First-principles data

Formula  Symmetry  Case  Functional  Remark  Result  experimental value
TiAl3-type TaPt3  -  -  DFT (r2SCAN)  -  ρab (phonon-limited, 300 K) 14.39 uOhm cm; 300 K lattice-scattering resistivity along c 9.514 uOhm cm; EPC constant λ 0.219; mean free path of electrons at 300 K 12.95 nm  -
Ba3BrCl5  Amm2  -  optB88-vdW  -  V/N 30.3 Å3/atom  -
Y3SeS2F3  R32  -  DFT (r2SCAN)  -  enthalpy of formation -3.27 eV/atom  -
paraelectric BaAl2O4  -  uniaxial strain ε = +0.75% along [1-100]  hybrid DFT (HSE06)  -  unit-cell parameter a 5.234 Å; unit-cell edge length c 8.877 Å; theoretical density 4.048 g cm⁻³; mean NN distance 1.909 Å; shortest Ba nearest-neighbour distance 2.889 Å; longest Ba bond length in the first coordination shell 3.030 Å  unstrained BaAl2O4 (P63): density = 3.99 g/cm³; unstrained BaAl2O4 (P6322): a = 5.224, c = 8.795 Å
1T-GeI2  -  -  hybrid DFT (HSE06)  -  computed band-gap energy 2.59 eV  band gap = 2.59 eV (optical measurement)
SrCaAl4O8 (strontium calcium aluminum oxide)  F-43m  -  DFT (r2SCAN)  -  ε(0) 10.2  -
Sc-Pt-Al compound Sc3Pt2Al  Immm  under biaxial strain of -1% in the (001) plane  MACE-MPA-0 (machine-learned potential)  without LO-TO splitting  highest-frequency Γ mode without LO–TO splitting 355 cm^-1  -
Ni-Al compound NiAl5  I4/mcm  -  DFT (r2SCAN)  -  enthalpy of formation -0.25 eV/atom  -
Li2SnPbSe3  Cm  -  PET-OMAD-S (machine-learned potential)  -  Γ-point frequency of the computational cell's topmost phonon branch 381.8 cm^-1; mixing enthalpy with respect to C2/m Li2Sn2Se3 and C2/m Li2Pb2Se3 -0.580 meV atom⁻¹  -
Ba2CdTeO6  R-3  (0001) in-plane biaxial strain of +3.6%, no out-of-plane cell relaxation  DFT-PBEsol  -  computed direct gap Eg,dir 1.122 eV  unstrained Ba2CdTeO6 (I4/m): band gap = 3.3 eV (powder, diffuse reflectance)
RbCrTe2 (rubidium chromium telluride)  R3m  -  optB86b-vdW+U  -  maximum local spin moment 3.570 μ_B  -
K2O (potassium oxide)  P42/mnm  -  PET-OMAD-S (machine-learned potential)  without LO-TO splitting  highest-frequency Γ mode without LO–TO splitting 269 cm^-1  -
MnFeB2 (manganese iron boride)  Amm2  -  MS-B86bl  -  total magnetic moment per atom 0.97 Bohr magnetons per atom  MnFeB2 (alloy, Pnma): saturation moment per atom = 0.6816 μB (magnetometry)
Sc-Pt-Ni-Ga compound ScPtNiGa  P-6m2  -  DFT (r2SCAN)  -  near-Fermi-level density of states (DOS, window half-width ≈ 0.2 eV) 0.641 states/eV per atom  -
Ta-Nb-Au-Pb compound TaNb2Au6Pb3  Cmmm  -  r2SCAN+SOC  -  V/N 20.4 Å3/atom  -
Sb2O2Se  I4/mmm  -  DFT (r2SCAN)  doubtful: the gap is so narrow that the bands may be inverted  electron band mass 0.20 mₑ  -
LaLiZn2Al  Imm2  -  DFT-PBEsol  -  bulk modulus 57 GPa  -
RbHgBiCl6 (rubidium mercury bismuth chloride)  P312  -  LAK  doubtful: it includes the strain energy of another functional's geometry  enthalpy of formation -1.31 eV/atom  -
Zn-Ti-Mo compound ZnTi2Mo  P4/mmm  -  DFT-PBEsol  -  enthalpy of formation -0.22 eV/atom  -
Sr2Sb2O7  Imma  -  DFT (r2SCAN)  -  longest O bond length in the first coordination shell 2.030 Å  -
Cu-Al compound Cu7Al  Fm-3m  in the Rh7Al lattice  hybrid DFT (HSE06)  -  computed band-gap energy 0.00 eV  -
bixbyite In2O3  Ia-3  +2.4% biaxial strain in the (001) plane  GW (G0W0 from r2SCAN)  -  computed direct gap Eg,dir 1.734 eV  unstrained In2O3 (cubic, Ia-3): band gap = 2.8 eV
Ti2GaSn  I-4m2  -  rSCAN  doubtful: it includes the strain energy of another functional's geometry  enthalpy of formation -0.40 eV/atom  -
Sr2SnPbSi (strontium tin lead silicide)  Pm  -  DFT-PBEsol  -  near-Fermi-level density of states (DOS, window half-width ≈ 0.2 eV) 0.410 states/eV per atom  -
K3Tl2InI6 (potassium thallium indium iodide)  Cm  -  BEEF-vdW  -  hole effective mass (harmonic mean over directions) 1.593 mₑ; mixing enthalpy with respect to R3m KTlI2 and R3m KInI2 0.033 meV atom⁻¹  -
NbWSSe3  P3m1  -1.6% biaxial strain in the (0001) plane  rVV10  -  near-Fermi-level density of states (DOS, window half-width ≈ 0.2 eV) 0.550 states/eV per atom; elastic strain energy 7.226 meV atom⁻¹; average in-plane stress (tensile positive) -3.373 GPa  -
La5YAl2C2  I4/mmm  -  SCAN+rVV10  -  computed band-gap energy 0.00 eV  -
Ta-Ir-Rh-Ni compound TaIrRhNi  Pmmm  in the HfIrRhNi lattice  PBEsol+SOC  -  near-Fermi-level density of states (DOS, window half-width ≈ 0.2 eV) 0.837 states/eV per atom; maximum local spin moment 0.096 μ_B; max. abs. orbital moment on a single atom 0.009 μ_B  -
Ta-Rh-Co-Zn compound TaRhCoZn  I-4m2  -  hybrid DFT (HSE06)  -  near-Fermi-level density of states (DOS, window half-width ≈ 0.2 eV) 0.249 states/eV per atom; average band velocity magnitude at EF 7.064 10⁵ m/s; VRH shear modulus G 102.0 GPa; E_Hill 266.7 GPa; elastic constant C11 314.5 GPa; elastic constant C12 168.4 GPa  -
Au-Zn-Ga compound AuZnGa  P-62m  -  LAK  -  near-Fermi-level density of states (DOS, window half-width ≈ 0.2 eV) 0.280 states/eV per atom  -
Cu-Al-Ni compound Cu3AlNi2  P3m1  -  PET-OMat-S (machine-learned potential)  without LO-TO splitting  highest-frequency Γ mode without LO–TO splitting 356 cm^-1  -
PdIn2  I4/mcm  -  DFT-PBEsol  -  lowest q = 0 optical phonon frequency ν_opt (minus sign if imaginary) 77.73 cm^-1; ρab (phonon-limited, 300 K) 10.82 uOhm cm; 300 K lattice-scattering resistivity along c 16.78 uOhm cm; EPC constant λ 0.493; mean free path of electrons at 300 K 10.61 nm  -